Simulation summary

r²SCAN predicts that ordered InAs0.5Sb0.5 (Ima2) has a theoretical band gap of 0.00 eV. In the lab, InAs0.5Sb0.5 (alloy, zinc blende, F-43m) shows a band gap of 0.11 eV (film, 5 K, magneto-infrared transmission).

DD-r2SCANH predicts that ScOCl (C2/m) has a theoretical band gap of 7.05 eV.

HSE06 gives CoRh5 (P-3m1) a theoretical band gap of 0.00 eV.

HSE06+D3(BJ) predicts that C5H7N3O3 (P21/c) (at 2 GPa) has a theoretical band gap of 2.94 eV.

TASK gives PbCaRb2Br6 (Fm-3m) a theoretical band gap of 5.36 eV.

r²SCAN gives LaY3Ag2 (P4/mmm) (+3.6% uniaxial strain along [110]) a theoretical band gap of 0.00 eV.

HSE06 gives Zn2HgMg2Te5 (I-4m2) a theoretical band gap of 1.90 eV.

CAM-B3LYP gives CdK2GeTe4 (I-42m) a theoretical band gap of 3.83 eV.

HSE06 gives Ba4SiBr4 (C2/m) (on the lattice of Ba4SiCl4) a theoretical band gap of 0.51 eV.

PBEsol predicts that Al2In4Sb3As3 (P-4m2) (on the lattice of In4Ga2Sb3As3) has a theoretical band gap of 0.00 eV.

r2SCAN+rVV10 gives RhCo (Pnma) a theoretical band gap of 0.00 eV.

PBEsol gives Ti7As (I4/mmm) a theoretical band gap of 0.00 eV.